Calculated properties

At the AM05 level, rock-salt NaCl (at 6 GPa) shows a volume of 19.3 Å³ per atom. Experimentally, NaCl (Fm-3m) at ambient pressure has a volume of 22.43 Å³/atom (diffraction).
According to r2SCAN meta-GGA, hexagonal La2O2S (P-3m1, #164) ((0001) plane strained biaxially by +4.5%) (remark: doubtful) has an orientationally averaged effective hole mass (harmonic average) of 2.045 m₀.
According to GW (G0W0 from PBE), SnNiZr half-Heusler has a calculated minimum direct energy gap of 1.631 eV. When SnNiZr (F-43m) is measured, the smallest direct gap is 1.0 eV (half-Heusler, single crystal, optical reflectivity with Kramers-Kronig analysis).
At the DFT (PBEsol) level, WC-type NbN (remark: doubtful) shows an ω_p ∥ c of 1.401 eV. As measured, NbN (Fm-3m) has a plasma energy of 9.15 eV (film, Drude-Lorentz fit to a published dielectric function).
According to DFT (PBEsol), rock-salt LiCl (Fm-3m, #225) has a m_e* of 0.46 m₀.
At the DFT (PBEsol) level, Hf2CN (R3m) shows a density of states N(E) averaged over approximately E_F ± 0.2 eV of 0.322 states/eV per atom, an average Fermi velocity of 5.269 10⁵ m/s, a ħω_p (directional average) of 4.265 eV, a basal-plane Drude plasma energy ħω_p of 4.191 eV, an ω_p ∥ c of 4.411 eV and a ⟨ρλ⟩ (orientational average) of 15.41 10⁻¹⁶ Ω m².
According to GW (G0W0 from PBE), AlH3 (R-3c, #167) (at 4.5 GPa) has a calculated minimum direct energy gap of 5.117 eV. Experiment gives AlH3 (R-3c) at ambient pressure an optical gap of 3.72 eV (powder, UV-vis diffuse reflectance absorption edge).
According to PBEsol+D3, ZnGeN2 (R-3m, #166) ((0001) plane strained biaxially by -2.4%) has an energy relative to the unstrained structure of 20.79 meV/atom and an average in-plane normal stress (+ tensile, − compressive) of -14.93 GPa.
According to DFT-LDA, TiSiC2 (P-4m2, #115) (remark: doubtful: the gap is so narrow that the bands may be inverted) has an orientationally averaged effective hole mass (harmonic average) of 0.747 m₀.
At the DFT (PBEsol) level, MgLiAs (F-43m, #216) (at 20 GPa) shows a volume of 15.2 Å³ per atom.
According to DFT (PBE), cubic BN (under biaxial strain of -4.5% in the (001) plane, other dimensions fixed) (remark: without LO-TO splitting) has an ω_max(Γ) of 1182 cm-1. In experiments on unstrained BN (zinc blende (cubic), F-43m), the highest zone-centre phonon is 1056 cm⁻¹ (Raman scattering).
At the DFT (PBEsol) level, CaBe2N2 (I4/mcm) shows a m_e* of 0.50 m₀.
According to DFT (PBE), ZrAlC2 (R-3m, #166) (with the lattice vectors of HfZrC2) has a calculated E_gap of 0.00 eV.
According to EAM (force field), B2 AlCo (under biaxial strain of +1.6% in the (001) plane, other dimensions fixed) has an energy relative to the unstrained structure of 5.000 meV/atom and an average in-plane normal stress (+ tensile, − compressive) of 3.531 GPa.
At the PBEsol+SOC level, Cu3Pt (Pmmm, #47) shows a density of states N(E) averaged over approximately E_F ± 0.2 eV of 0.378 states/eV per atom and an average Fermi velocity of 5.985 10⁵ m/s.
At the DFT (PBEsol) level, Ti2CSn MAX phase (P63/mmc) (+1% uniaxial strain along [0001]) shows a bulk resistivity at room temperature of 13.9 μΩ-cm.
At the r2SCAN meta-GGA level, RuLaSi (P4/nmm, #129) shows a ρλ figure of merit for c-axis transport of 12.51 10⁻¹⁶ Ω m².
According to DFT-LDA, Al3SbAs2 (I-4m2) has an elastic constant C13 of 51.05 GPa, an elastic constant C33 of 99.42 GPa, an elastic constant C44 of 47.27 GPa, a VRH Poisson's ratio of 0.269, a H_V (empirical estimate) of 5.580 GPa and an isotropic aggregate V_P of 5.386 km s⁻¹.
At the DFT (PBEsol) level, Ta2VN3 (P-6m2) shows a Hill shear modulus of 253.8 GPa, a Hill Young's modulus E_H of 614.3 GPa, an elastic constant C11 of 655.1 GPa, an elastic constant C12 of 202.4 GPa, an elastic constant C13 of 151.2 GPa and an elastic constant C33 of 875.3 GPa.
According to r2SCAN meta-GGA, SnCa (Cmcm, #63) has a volume of 30.3 Å³ per atom.
At the r2SCAN meta-GGA level, Li8Se3S (Pm-3m, #221) shows a volume of 17.4 Å³ per atom.
According to MS2, Heusler SnNi2Lu has a volume of 15.6 Å³ per atom. In experiments on it, the volume is 15.97 Å³/atom (diffraction).
According to rigid-ion Morse (force field), rutile GeO2 (P42/mnm) (+0.75% biaxial strain in the (001) plane) has an energy relative to the unstrained structure of 1.606 meV/atom and an average in-plane normal stress (+ tensile, − compressive) of 3.584 GPa.
At the rev-vdW-DF2 level, B2PSb (R3m, #160) ((0001) plane strained biaxially by +3%) shows an energy relative to the unstrained structure of 23.97 meV/atom and an average in-plane normal stress (+ tensile, − compressive) of 7.965 GPa.